When a neutral Li interstitial in Ge5Si (P63mc) (48-atom cell, Ge-rich) is calculated with MACE-MPA-0 (machine-learned potential), the formation energy E_f is 0.05 eV.
We ran SCAN on alpha-SnO and found that its DOS within ~0.4 eV of EF is 0.033 states/eV per atom.
When the (010) surface of TiVO4 (Cmmm) (9.9 Å film) is calculated with DFT (PBE), the workfunction is 5.42 eV.
When Br substituting for Se (next to 1 Pt and 2 Sn) in SnPtS2Se2 (Pm) (1 in 8) is calculated with vdW-DF-cx (remark: doubtful: it includes the strain energy of another functional's geometry), the substitution energy E_sub is -0.55 eV.
When a zinc-for-nickel substitution (ZnNi) in tetragonal IrCo2NiAl4 (#123) (1 out of 4) is calculated with DFT (PBEsol), the cell parameter a is 2.902 Å, the c lattice constant is 11.51 Å, the ⟨dNN⟩ (dopant site, 14-fold coordination) is 2.693 Å and the ΔV_atom/V_atom is 1.278 %.
We ran DFT (r2SCAN) on a carbon-for-nitrogen substitution (CN) (next to 4 Sc and 2 Y) in orthorhombic YSc2N3 (#63) (C doping level: 8.33%) (remark: doubtful) and found that its total spin magnetic moment of the cell is 0.482 μ_B and its largest on-site spin moment is 0.169 μ_B.
When a (100)-oriented monoclinic Si5C3Ge2 surface (#5) (7.6 Å thick film) is calculated with RPBE (remark: doubtful: it includes the strain energy of another functional's geometry), the surface formation energy is 1.41 J m⁻².
When cubic Ag4LiZn3 (#229) is calculated with PET-OMat-S (machine-learned potential), the cell volume per atom is 16.0 Å³/atom.
When hexagonal TaWN2 (#174) is calculated with rVV10 (remark: doubtful: it includes the strain energy of another functional's geometry), the ΔHf is -0.65 eV per atom.
We ran DFT (PBEsol) on a (110)-oriented Cu surface (7.5 Å thick film) and found that its workfunction is 4.56 eV. As measured, it has a work function of 4.48 eV (fcc, single crystal, (110) face, photoemission).
We ran DFT (PBE) on a (11-20)-oriented rhombohedral In3GaAlAs5 surface (#160) (4.2 Å thick film) (remark: doubtful: it includes the strain energy of another functional's geometry) and found that its surface formation energy is 0.41 J m⁻².
When the (100) surface of TiO2-II (Pbcn) (9.1 Å film) is calculated with DFT (PBEsol), the calculated energy band gap is 2.43 eV. Measurements on TiO2 (Pbcn) find an optical gap of 3.18 eV (nanostructure, roughly, taken as an indirect gap, at an unstated temperature, by EELS and diffuse reflectance, on a nanocrystalline powder).
When a (001)-oriented monoclinic NaBiO2 surface (#15) (4.8 Å thick film) is calculated with DFT (PBEsol) (remark: doubtful: it includes the strain energy of another functional's geometry), the surface formation energy is 0.36 J m⁻².
When Ga4AlAsP2Sb2 (Cm) is calculated with DFT (LDA), the electron effective mass is 0.21 m_0.
We ran SevenNet-l3i5 (machine-learned potential) on a neutral vacancy on the arsenic sublattice (VAs) (next to 4 Al) in orthorhombic GaAl3As4 (#38) (pure-element reservoirs, 32-atom supercell) and found that its formation energy E_f is 3.60 eV.
When a neutral Si-on-C antisite (site 2 of 5) in 15R-SiC (R3m) (40-atom cell) is calculated with DFT (PBEsol), the average outward displacement of the defect's nearest neighbors is 0.231 Å and the max. displacement of host atoms is 0.308 Å.
When monoclinic Pd2Pt2GeSi3 (#6) is calculated with DFT (PBEsol), the cell volume per atom is 15.0 Å³/atom.
We ran BLYP on orthorhombic Au2O3 (#43) (remark: doubtful: it includes the strain energy of another functional's geometry) and found that its ΔHf is 0.01 eV per atom. In the lab, Au2O3 (Fdd2) shows a formation enthalpy of -12.98 kJ/mol (298 K).
When a (100)-oriented orthorhombic TiW surface (#65) (6.3 Å thick film) is calculated with DFT (PBEsol), the nearest-neighbor distance averaged over all atoms is 2.621 Å, the film thickness t from the outermost nuclear positions is 4.680 Å and the minimum distance between any two atoms is 2.598 Å.
When the neutral oxygen interstitial (O_i) in monoclinic SnGe9 (#8) (supercell size: 30 atoms, chemical potential limit: Sn-rich) is calculated with DFT (PBEsol), the formation energy E_f is -1.56 eV.
We ran DFT (PBE) on a neutral Ge vacancy (site 2 of 2) in SnGe2Te3 (Cm) (24-atom cell) and found that its average outward displacement of the defect's nearest neighbors is 0.076 Å and its max. displacement of host atoms is 0.287 Å.
We ran PBE0@PBE on a (100)-oriented tetragonal Ga4AlAs5 surface (#82) (18.2 Å thick film) and found that its calculated energy band gap is 1.95 eV. In the lab, Al0.2Ga0.8As (alloy, F-43m) shows a band gap of 1.76 eV (film, low temperature, -400 mV bias, photocurrent onset).
When a freestanding sheet of monoclinic NbWS4 (#8) (1L nanosheet) is calculated with DFT (PBE), the DOS within ~0.2 eV of EF is 0.452 states/eV per atom.
We ran rev-vdW-DF2 on a freestanding sheet of tungstenite (WS2) (#194) (3-layer-thick film) and found that its harmonic mean of the directional hole effective masses is 0.788 m_0.
When a neutral P vacancy (site 3 of 4) in Ga3P2As (P1) (24-atom cell) is calculated with DFT (PBEsol), the average outward displacement of the defect's nearest neighbors is -0.120 Å and the max. displacement of host atoms is 0.454 Å.
When a (111)-oriented vacancy-ordered double perovskite Rb2PdCl6 surface (11.4 Å thick film) is calculated with SCAN, the IP is 7.04 eV.
When a neutral Si vacancy in Co2ZrSi2 (I4/mmm) (25-atom cell) is calculated with DFT (PBEsol), the average outward displacement of the defect's nearest neighbors is -0.147 Å and the max. displacement of host atoms is 0.193 Å.
We ran PBE+D3(BJ) on a freestanding sheet of monoclinic Sn2SSe3 (#11) (1L nanosheet) and found that its cleaving energy is 0.35 J m⁻².
We ran MACE-MPA-0 (machine-learned potential) on monoclinic ZrNb2Mo3C6 (#10) and found that its cell volume per atom is 11.2 Å³/atom.
When a (11-20)-oriented rhombohedral BaSrNF surface (#160) (5.8 Å thick film) is calculated with HSE06@PBE, the calculated energy band gap is 1.21 eV.
When a neutral S-on-Te antisite in PtSTe (P-3m1) (24-atom cell) is calculated with r2SCAN+D3(BJ), the average outward displacement of the defect's nearest neighbors is -0.069 Å and the max. displacement of host atoms is 0.169 Å.
When monoclinic BiSbS3 (#12) is calculated with PBE+rVV10L, the calculated minimum direct band gap is 0.540 eV.